compound; space group; functional; remark; result; measured
Ti4Fe; I4/m, tetragonal; DFT-r2SCAN; -; "largest atomic magnetic moment 1.13 μ_B; μ_0M_s 0.11 T; Fermi-level spin polarization magnitude 0.00 %; energy change from FM to the most stable non-FM ordering 8 meV per magnetic atom"; -
Na5UO5; C2/m, monoclinic; DFT-r2SCAN; -; "largest atomic magnetic moment 0.88 μ_B; μ_0M_s 0.00 T; energy change from FM to the most stable non-FM ordering -2 meV per magnetic atom"; -
MgRuSn2; Cmcm, orthorhombic; DFT-r2SCAN; -; "largest atomic magnetic moment 0.25 μ_B; μ_0M_s 0.00 T; Fermi-level spin polarization magnitude 0.00 %; energy change from FM to the most stable non-FM ordering -8 meV per magnetic atom"; -
VCu; P4/nmm, tetragonal; DFT-r2SCAN; -; "largest atomic magnetic moment 0.83 μ_B; μ_0M_s 0.00 T; Fermi-level spin polarization magnitude 0.00 %; energy change from FM to the most stable non-FM ordering -9 meV per magnetic atom"; -
Mn2V3O8; P63mc, hexagonal; r²SCAN+rVV10; -; "largest atomic magnetic moment 3.83 μ_B; μ_0M_s 0.00 T; energy change from FM to the most stable non-FM ordering -26 meV per magnetic atom"; -
Ba3Fe2WO9; P63mc, hexagonal; r²SCAN+U; -; "largest atomic magnetic moment 3.87 μ_B; μ_0M_s 0.00 T; energy change from FM to the most stable non-FM ordering -227 meV per magnetic atom"; -
GaCrTeO6; P42nm, tetragonal; r²SCAN+U; -; "largest atomic magnetic moment 2.43 μ_B; μ_0M_s 0.00 T; energy change from FM to the most stable non-FM ordering -2 meV per magnetic atom"; -
gadolinium tritelluride (GdTe3); Cmcm, orthorhombic; r²SCAN+rVV10; -; "largest atomic magnetic moment 7.07 μ_B; μ_0M_s 0.00 T; Fermi-level spin polarization magnitude 0.00 %; energy change from FM to the most stable non-FM ordering -4 meV per magnetic atom"; -
RbCrV2O7; P21/c, monoclinic; r²SCAN+U; -; "largest atomic magnetic moment 2.35 μ_B; μ_0M_s 0.00 T; energy change from FM to the most stable non-FM ordering -1 meV per magnetic atom"; -
LaIrO5; P-1, triclinic; DFT-r2SCAN; the magnetic order is undecided; "largest atomic magnetic moment 0.59 μ_B; μ_0M_s 0.00 T; Fermi-level spin polarization magnitude 0.00 %; energy change from FM to the most stable non-FM ordering -2 meV per magnetic atom"; -
LuCo3Be2; P6/mmm; DFT-r2SCAN; -; "largest atomic magnetic moment 1.49 μ_B; μ_0M_s 0.57 T; Fermi-level spin polarization magnitude 22 %; energy change from FM to the most stable non-FM ordering 28 meV per magnetic atom"; -
Y2FeGaO6; P21/c, monoclinic; r²SCAN+U; -; "largest atomic magnetic moment 3.99 μ_B; μ_0M_s 0.00 T; energy change from FM to the most stable non-FM ordering -13 meV per magnetic atom"; -
LiCoMnO4; P4122; DFT-r2SCAN; -; "largest atomic magnetic moment 2.53 μ_B; μ_0M_s 0.54 T; energy change from FM to the most stable non-FM ordering 1 meV per magnetic atom"; -
GeVO2; R-3m, rhombohedral; DFT-r2SCAN; -; "largest atomic magnetic moment 1.39 μ_B; μ_0M_s 0.00 T; Fermi-level spin polarization magnitude 0.00 %"; -
Na4FeO3; Cc; r²SCAN+U; -; "largest atomic magnetic moment 3.27 μ_B; μ_0M_s 0.00 T; energy change from FM to the most stable non-FM ordering -7 meV per magnetic atom"; -
La2GeSi2; Cmcm; DFT-r2SCAN; the magnetic order is undecided; "largest atomic magnetic moment 0.13 μ_B; μ_0M_s 0.04 T; Fermi-level spin polarization magnitude 29 %"; -
MgCo2; Fd-3m, cubic; DFT-r2SCAN; -; "largest atomic magnetic moment 1.85 μ_B; μ_0M_s 0.94 T; Fermi-level spin polarization magnitude 58 %; energy change from FM to the most stable non-FM ordering 121 meV per magnetic atom"; -
Ni4Sn; Imma; DFT-r2SCAN; -; "largest atomic magnetic moment 0.46 μ_B; μ_0M_s 0.27 T; Fermi-level spin polarization magnitude 39 %; energy change from FM to the most stable non-FM ordering 6 meV per magnetic atom"; -
Mn3WO6; R-3, rhombohedral; r²SCAN+U+rVV10; the magnetic order is undecided; "largest atomic magnetic moment 4.13 μ_B; μ_0M_s 0.00 T; energy change from FM to the most stable non-FM ordering -15 meV per magnetic atom"; Mn3WO6 (Ni3TeO6-type, R3): ordered moment = 4.2 μB (for Mn, 5 K, neutron powder diffraction)
Ca3NbO6; Cmc21, orthorhombic; DFT-r2SCAN; -; "largest atomic magnetic moment 0.43 μ_B; μ_0M_s 0.00 T; energy change from FM to the most stable non-FM ordering -12 meV per magnetic atom"; -
MgV2TeO7; P-1; DFT-r2SCAN; the magnetic order is undecided; "largest atomic magnetic moment 0.73 μ_B; μ_0M_s 0.17 T; energy change from FM to the most stable non-FM ordering 0.0 meV per magnetic atom"; -
D03 Ti3Nb; -; DFT-r2SCAN; -; "largest atomic magnetic moment 1.13 μ_B; μ_0M_s 0.00 T; Fermi-level spin polarization magnitude 0.00 %"; -
LiV4O10; P1; r²SCAN+U; the magnetic order is undecided; "largest atomic magnetic moment 0.66 μ_B; μ_0M_s 0.00 T; energy change from FM to the most stable non-FM ordering -1 meV per magnetic atom"; -
VNiAs; Pnma, orthorhombic; DFT-r2SCAN; -; "largest atomic magnetic moment 1.80 μ_B; μ_0M_s 0.00 T; Fermi-level spin polarization magnitude 0.00 %; energy change from FM to the most stable non-FM ordering -71 meV per magnetic atom"; -